Computed values

We ran r2SCAN-L on HgBe4S2Te3 (R3m) (remark: doubtful: it includes the strain energy of another functional's geometry) and found that its formation energy per atom is -0.45 eV atom⁻¹.
When Rb2SeCl4Br2 (I4/mmm) is calculated with PBEsol, the formation energy per atom is -1.17 eV atom⁻¹.
We ran HSE06 on CdGeP2 (P-4m2) (remark: doubtful: it includes the strain energy of another functional's geometry) and found that its formation energy per atom is -0.07 eV atom⁻¹. As measured, CdGeP2 (I-42d) has a formation enthalpy of -97.2 kJ/mol.
We ran rVV10 on SbS3 (P-1) and found that its formation energy per atom is -0.17 eV atom⁻¹.
When Y4TiN5 (I4/m) is calculated with HSE06 (remark: doubtful: it includes the strain energy of another functional's geometry), the formation energy per atom is -1.78 eV atom⁻¹.
When WPd3 (P4/mmm) is calculated with RPA@r2SCAN, the formation energy per atom is -0.05 eV atom⁻¹.
When Eu2Re3B6 (C2/c) is calculated with PBE+U, the formation energy per atom is -0.26 eV atom⁻¹.
We ran PBEsol on Cu3AsS3Se (Cm) and found that its formation energy per atom is -0.21 eV atom⁻¹.
We ran SevenNet-0 (machine-learned potential) on Hf2TiWC4 (C2/m) and found that its formation energy per atom is -0.75 eV atom⁻¹.
When SrPb2Br6 (R-3m) is calculated with HSE06 (remark: doubtful: it includes the strain energy of another functional's geometry), the formation energy per atom is -1.47 eV atom⁻¹.
When Ru3Sn4 (R-3m) is calculated with PBEsol, the formation energy per atom is -0.11 eV atom⁻¹.
When GeBi2Te4 (I-4m2) is calculated with rev-vdW-DF2, the formation energy per atom is -0.06 eV atom⁻¹. Measurements on GeBi2Te4 (R-3m) find a formation enthalpy of -114 kJ/mol.
When NiAs-type PtSb (P63/mmc) is calculated with RPA@r2SCAN, the formation energy per atom is -0.41 eV atom⁻¹. In experiments on PtSb (P63/mmc), the formation enthalpy is -105 kJ/mol (298.15 K, direct synthesis calorimetry).
We ran PET-OMAD-S (machine-learned potential) on CaIn2PbCl6 (R3) and found that its formation energy per atom is -1.38 eV atom⁻¹.
We ran rMS-RPBEl on Ag2LiSbTe4 (I-42m) and found that its formation energy per atom is -0.22 eV atom⁻¹.
We ran SCAN+rVV10 on Pd5Zn4Al (P4/mmm) (remark: doubtful: it includes the strain energy of another functional's geometry) and found that its formation energy per atom is -0.67 eV atom⁻¹.